Simulation summary

r2SCAN+rVV10 predicts that FeTaB (#63) (at 8 GPa) has a mean atomic volume of 11.0 Å³ per atom.
HSE06+D3 predicts that CH$_3$Cl$_3$Sn (#62) (at 2 GPa) has a lattice constant a of 6.092 Å, a unit-cell edge length b of 9.179 Å, a lattice constant c of 9.983 Å, a D$_{calc}$ of 2.857 g/cm^3, an average nearest-neighbor distance of 1.676 Å and a shortest center-to-vertex distance in the H coordination polyhedron of 1.084 Å. In experiments on CH3Cl3Sn (Pnma), a = 6.411, b = 9.564, c = 10.637 Å (293 K, diffraction, on the paper's own axes).
DFT (r2SCAN) gives Fe$_3$Mo (#194) (remark: doubtful: it relaxed to a cell whose proportions differ from the given one's by over 8%) a density of states within about 0.2 eV of the Fermi energy of 0.749 states/eV per atom, a near-E$_F$ spin polarization of -58.51 % and a maximum site-projected spin moment of 2.243 μ_B.
hybrid DFT (HSE06) predicts that MgCd3Zn2S6 (P3m1) (-1% biaxial strain in the (11-20) plane) has a lattice constant a of 4.005 Å, a lattice constant c of 19.62 Å, a D$_{calc}$ of 4.129 g/cm^3, an average nearest-neighbor distance of 2.431 Å, a shortest center-to-vertex distance in the Cd coordination polyhedron of 2.505 Å and a maximum distance from Cd to its first-shell neighbors of 2.537 Å.